Computed values

* Sr2CrGeO6 (space group Fm-3m), cell parameters taken from Sr2CrSnO6: DFT-r2SCAN net spin moment 0.20 μB/atom
* VPtS2Se2 (space group P3m1): DFT-r2SCAN net spin moment 0.18 μB/atom
* FeTaO2Se2 (space group P2/m): DFT-PBEsol net spin moment 0.00 μB/atom
* WVSb2 (space group P-6m2): DFT-PBEsol net spin moment 0.00 μB/atom
* CrCl3 (space group P3_212): r²SCAN+rVV10 net spin moment 0.75 μB/atom [experimental value: CrCl3 (R-3): saturation moment per atom = 0.72 μB (in a saturating field, magnetometry)]
* CoCu3 (space group Cmmm), uniaxial strain ∥ [100]: +3%: DFT-PBEsol net spin moment 0.33 μB/atom
* Fe5CoSe6 (space group P-3m1), +1.5% [11-20] uniaxial strain, lateral dimensions fixed: DFT-PBE net spin moment 1.09 μB/atom
* K2NiF4-type K2MnF4, uniaxial strain ∥ [110]: -0.75%: PBEsol+U net spin moment 0.00 μB/atom
* pyrochlore Cd2Re2O7: DFT-PBE net spin moment 0.11 μB/atom
* TiRuO4 (space group P2_1/c), biaxially strained by +3% in the (010) plane: DFT-HSE06 net spin moment 0.33 μB/atom
* VBr3, free-standing 2D crystal, both in-plane lattice constants changed by +1.5%: DFT-PBE net spin moment 0.50 μB/atom
* LiTiV2O6 (space group Cm), biaxially strained by -1.6% in the (100) plane: PBE+U net spin moment 0.30 μB/atom